PBEsol+U run on ZnCdO2 (P4/mmm), +1.2% uniaxial strain along [001] finished: volume = 11.3 Å³/atom
LDA (VWN) run on NaLiSrSiO4 (#82) finished: theoretical band gap = 4.48 eV
PBEsol run on Ga2AlPBi2 (#44) finished: density of states within about 0.2 eV of the Fermi level = 0.064 states/eV per atom, shear modulus (Hill average) = 25.95 GPa, Young's modulus (Hill average) = 66.81 GPa, Poisson's ratio (Hill average) = 0.287, longitudinal speed of sound in a polycrystal = 3.743 km/s, transverse speed of sound in a polycrystal = 2.045 km/s
MS-B86bl run on NaScW2O8 (#82) finished: volume = 12.2 Å³/atom
MACE-MPA-0 (machine-learned potential) run on PtAu2In (#123) finished: bulk modulus = 140 GPa
r2SCAN+rVV10 run on NiCuZnAl (F-43m), on the lattice of PdCuZnAl finished: net moment = 0.00 μB/atom
MS-B86bl run on NaAlSe2 (R-3m) finished: mean electron mass = 0.38 m_e
rev-vdW-DF2 run on ScFeCo2C (P4/mmm) finished: density of states within about 0.4 eV of the Fermi level = 0.672 states/eV per atom, spin polarisation near the Fermi level = -23.81 %, largest spin moment on one atom = 0.524 μB
Stillinger-Weber (force field) run on Cd3HgS2Te2 (P3m1) (remark: without LO-TO splitting) finished: top optical phonon = 349 cm-1
r2SCAN+rVV10 run on ZnCP2 (C2/m) finished: density of states within about 0.4 eV of the Fermi level = 0.349 states/eV per atom, highest zone-centre vibration of the computed cell = 1262 cm⁻¹
HSE06 run on InGaPAs (#160), biaxial ε∥ = -4.5%, (0001) plane finished: theoretical band gap = 0.80 eV
PET-OMat-S (machine-learned potential) run on Cu6Zn2N (Fm-3m) finished: bulk modulus = 126 GPa
PET-MAD-S 1.6 (machine-learned potential) run on NbV2C (Cmcm) finished: lowest optical phonon at the zone centre (negative if imaginary) = 165.6 cm⁻¹
MACE-MPA-0 (machine-learned potential) run on Cd2SeTe (#156) finished: energy of formation = -0.55 eV/atom
r2SCAN run on SrCa3Pt6Cu2 (R3m) finished: volume = 18.4 Å³/atom
PBEsol run on α-MoB2 (#191) finished: lattice constant a = 3.019 Å, lattice constant c = 3.285 Å, density = 7.532 g/cm³, mean distance to the nearest neighbour = 1.960 Å; vs observed: a = 3.037, c = 3.058 Å (AlB2 type), density 7780 kg/m³ (AlB2 type)
HSE06 run on Hf3ZrSe8 (#10) finished: theoretical band gap = 0.68 eV
MS2 run on RbPSe3 (Immm) finished: volume = 32.1 Å³/atom; vs observed: RbPSe3 (P3121): volume 29.22 Å³/atom (100 K, diffraction)
PBEsol run on Ca3Cu2Zn2P4 (#164) (remark: without LO-TO splitting) finished: top optical phonon = 313 cm-1
r2SCAN run on Sc2C (#164), biaxial ε∥ = -0.5%, (0001) plane finished: theoretical band gap = 0.00 eV
MS2 run on Mg2NiPd (Fm-3m), on the lattice of Mg2NiCu finished: density of states within about 0.2 eV of the Fermi level = 0.337 states/eV per atom, mean Fermi velocity = 7.304 10⁵ m/s, spin polarisation near the Fermi level = 21.33 %, largest spin moment on one atom = 0.387 μB
HSE06 run on InAl4P5 (R3m) finished: volume = 21.5 Å³/atom
PBEsol run on Li2AlGaI8 (#5) (remark: doubtful: it relaxed to a cell whose proportions differ from the given one's by over 8%) finished: energy of formation = -0.99 eV/atom
r2SCAN run on RuPdNi2Si8 (#123) (remark: doubtful) finished: density of states within about 0.4 eV of the Fermi level = 0.232 states/eV per atom
r2SCAN+D3(BJ) run on InGa3Te4I4 (#1) (remark: doubtful) finished: mean electronic relative permittivity = 6.028, long-wavelength refractive index (mean over directions) = 2.455
PBEsol run on NaCuC2 (P4/mmm), -0.5% uniaxial strain along [100] finished: volume = 16.9 Å³/atom
HSE06 run on NiAu3 (P4/mmm) finished: density of states within about 0.2 eV of the Fermi level = 0.313 states/eV per atom, mean Fermi velocity = 8.337 10⁵ m/s
PBEsol run on Cu3SbS4 (I-42m), on the lattice of Cu3SbSe4 finished: density of states within about 0.2 eV of the Fermi level = 0.482 states/eV per atom
PBEsol run on Sr3Lu4O9 (#155) finished: mean electron mass = 0.41 m_e
r2SCAN run on K3RbGe2As4 (#8), [100] axis strained uniaxially by +1% finished: theoretical smallest direct gap = 1.292 eV
PBEsol run on LiYPdPb (#216) finished: hole mass (harmonic mean over directions) = 0.232 m_e, shear modulus (Hill average) = 44.22 GPa, Young's modulus (Hill average) = 112.8 GPa, elastic constant C11 = 120.5 GPa, elastic constant C12 = 65.56 GPa
PBEsol run on Cd3SSeTe (#8) finished: bulk modulus = 51 GPa